Computed values

lead metavanadate (PbV2O6) (P-31m, no. 162) | HSE06 | calculated smallest direct gap 1.855 eV | hole mass (harmonic mean over directions) 0.592 m_e; vs observed: PbV2O6 (Pnma): band gap = 2.6 eV
Zn3Mg2S3Se2 (R3m, no. 160) | HSE06 | calculated smallest direct gap 2.738 eV
CdSbP (C2, no. 5) | PBEsol (remark: doubtful: the gap is so narrow that the bands may be crossed or inverted) | calculated smallest direct gap 0.666 eV
TaLaBa2O6 (R-3, no. 148), ε_[1-100] = +2.4%, uniaxial | LDA (remark: doubtful: the cells may differ in a second way, such as a distortion that only some of them made, so their differences needn't come from the stated change) | calculated smallest direct gap 3.663 eV
InAuScLi (F-43m, no. 216) | GW (G0W0@r2SCAN) | calculated smallest direct gap 1.285 eV
mercuric oxide (HgO) (I4/m, no. 87) | PBEsol | calculated smallest direct gap 1.300 eV
Zn6S3Se2Te (P3m1, no. 156), -0.75% equibiaxial strain in (0001) | rSCAN | calculated smallest direct gap 0.684 eV
Hg2Mg2CsAs3 (Pmmm, no. 47) | r2SCAN | calculated smallest direct gap 0.324 eV